* CrZn5 (space group Cmmm): DFT (r2SCAN) maximum local magnetic moment 3.37 Bohr magnetons, μ_0M_s 0.00 T, absolute value of the spin polarization at EF 0.00 %, energetic preference for ferromagnetism over the lowest-lying alternative ordering -57 meV per magnetic atom
* Mn1 Ra1 S2 (space group Cmcm): r2SCAN+rVV10 maximum local magnetic moment 4.00 Bohr magnetons, μ_0M_s 0.00 T, energetic preference for ferromagnetism over the lowest-lying alternative ordering -159 meV per magnetic atom
* Ga5 Mn2 Ti1 (space group I4/mmm): DFT (r2SCAN) maximum local magnetic moment 3.14 Bohr magnetons, μ_0M_s 0.59 T, absolute value of the spin polarization at EF 20 %, energetic preference for ferromagnetism over the lowest-lying alternative ordering 14 meV per magnetic atom
* Ba3 O7 V2 (space group I4/mmm): hybrid DFT (HSE06) maximum local magnetic moment 0.75 Bohr magnetons, μ_0M_s 0.00 T, energetic preference for ferromagnetism over the lowest-lying alternative ordering -44 meV per magnetic atom
* rhombohedral Y2Fe17: DFT (r2SCAN) maximum local magnetic moment 2.91 Bohr magnetons, μ_0M_s 1.92 T, absolute value of the spin polarization at EF 47 %, energetic preference for ferromagnetism over the lowest-lying alternative ordering 151 meV per magnetic atom [expt.: ordered moment 1.87 μB (for Fe, 10 K, neutron powder diffraction), saturation moment per atom 1.79 μB (Th2Zn17 type)]
* Ba3 Mg1 O1 (space group Pm-3m): DFT (r2SCAN) maximum local magnetic moment 0.29 Bohr magnetons, μ_0M_s 0.00 T, absolute value of the spin polarization at EF 0.00 %, energetic preference for ferromagnetism over the lowest-lying alternative ordering -19 meV per magnetic atom
* Ti2FeSi2 (space group C2/m): r2SCAN+rVV10 maximum local magnetic moment 1.00 Bohr magnetons, μ_0M_s 0.00 T, absolute value of the spin polarization at EF 0.00 %, energetic preference for ferromagnetism over the lowest-lying alternative ordering -15 meV per magnetic atom
* Cr4SiS8 (space group F-43m): DFT (r2SCAN) maximum local magnetic moment 2.58 Bohr magnetons, μ_0M_s 0.00 T, energetic preference for ferromagnetism over the lowest-lying alternative ordering -15 meV per magnetic atom
* C3 N1 Y8 (space group R-3m): r2SCAN+rVV10 maximum local magnetic moment 0.04 Bohr magnetons, μ_0M_s 0.06 T, absolute value of the spin polarization at EF 4 %
* Ca8N5 (space group C2/m): DFT (r2SCAN) (remark: the magnetic order is undecided) maximum local magnetic moment 0.03 Bohr magnetons, μ_0M_s 0.03 T, absolute value of the spin polarization at EF 65 %
* Ge1 Mg2 Ru1 (space group Fm-3m): r2SCAN+rVV10 maximum local magnetic moment 0.89 Bohr magnetons, μ_0M_s 0.00 T, absolute value of the spin polarization at EF 0.00 %, energetic preference for ferromagnetism over the lowest-lying alternative ordering -24 meV per magnetic atom
* Mo4 O11 (space group Pc): r2SCAN+U maximum local magnetic moment 1.27 Bohr magnetons, μ_0M_s 0.03 T, energetic preference for ferromagnetism over the lowest-lying alternative ordering -48 meV per magnetic atom
* Ga4 Mn3 Ni9 (space group Pm-3m): DFT (r2SCAN) maximum local magnetic moment 3.67 Bohr magnetons, μ_0M_s 0.94 T, absolute value of the spin polarization at EF 39 %, energetic preference for ferromagnetism over the lowest-lying alternative ordering 83 meV per magnetic atom
* Fe13Ga3 (space group Pm-3m): DFT (r2SCAN) maximum local magnetic moment 2.79 Bohr magnetons, μ_0M_s 2.01 T, absolute value of the spin polarization at EF 48 %, energetic preference for ferromagnetism over the lowest-lying alternative ordering 111 meV per magnetic atom
* As1 Ni1 Sc2 (space group P2_1/m): r2SCAN+rVV10 (remark: the magnetic order is undecided) maximum local magnetic moment 0.12 Bohr magnetons, μ_0M_s 0.00 T, absolute value of the spin polarization at EF 0.00 %, energetic preference for ferromagnetism over the lowest-lying alternative ordering -5 meV per magnetic atom
* CrCo2B4 (space group Immm): DFT (r2SCAN) maximum local magnetic moment 1.00 Bohr magnetons, μ_0M_s 0.00 T, absolute value of the spin polarization at EF 0.00 %, energetic preference for ferromagnetism over the lowest-lying alternative ordering -48 meV per magnetic atom
* Li1 N3 V2 (space group C2/m): DFT (r2SCAN) (remark: the magnetic order is undecided) maximum local magnetic moment 0.33 Bohr magnetons, μ_0M_s 0.10 T, absolute value of the spin polarization at EF 7 %
* Fe5 Ir1 Si2 (space group P-4m2): DFT (r2SCAN) maximum local magnetic moment 2.82 Bohr magnetons, μ_0M_s 1.46 T, energetic preference for ferromagnetism over the lowest-lying alternative ordering 53 meV per magnetic atom
* Sr2RuTaO6 (space group P21/c): DFT (r2SCAN) maximum local magnetic moment 0.61 Bohr magnetons, μ_0M_s 0.09 T, energetic preference for ferromagnetism over the lowest-lying alternative ordering 17 meV per magnetic atom
* Ba6 Bi3 O1 (space group Cmc2_1): r2SCAN+rVV10 (remark: the magnetic order is undecided) maximum local magnetic moment 0.04 Bohr magnetons, μ_0M_s 0.02 T, absolute value of the spin polarization at EF 66 %
* Al1 Fe1 Mn1 (space group P4/nmm): DFT (r2SCAN) maximum local magnetic moment 3.55 Bohr magnetons, μ_0M_s 0.00 T, absolute value of the spin polarization at EF 0.00 %, energetic preference for ferromagnetism over the lowest-lying alternative ordering -5 meV per magnetic atom
* Ca1 O6 Pb2 Ru1 (space group P2_1/c): DFT (r2SCAN) maximum local magnetic moment 1.21 Bohr magnetons, μ_0M_s 0.17 T, absolute value of the spin polarization at EF 100 %, energetic preference for ferromagnetism over the lowest-lying alternative ordering 6 meV per magnetic atom
* C2 Fe1 Sc2 (space group C2/m): DFT (r2SCAN) maximum local magnetic moment 2.01 Bohr magnetons, μ_0M_s 0.00 T, absolute value of the spin polarization at EF 0.00 %, energetic preference for ferromagnetism over the lowest-lying alternative ordering -165 meV per magnetic atom
* Cu1 Gd1 O2 (space group R-3m): DFT (r2SCAN) maximum local magnetic moment 6.86 Bohr magnetons, μ_0M_s 0.00 T, energetic preference for ferromagnetism over the lowest-lying alternative ordering -4 meV per magnetic atom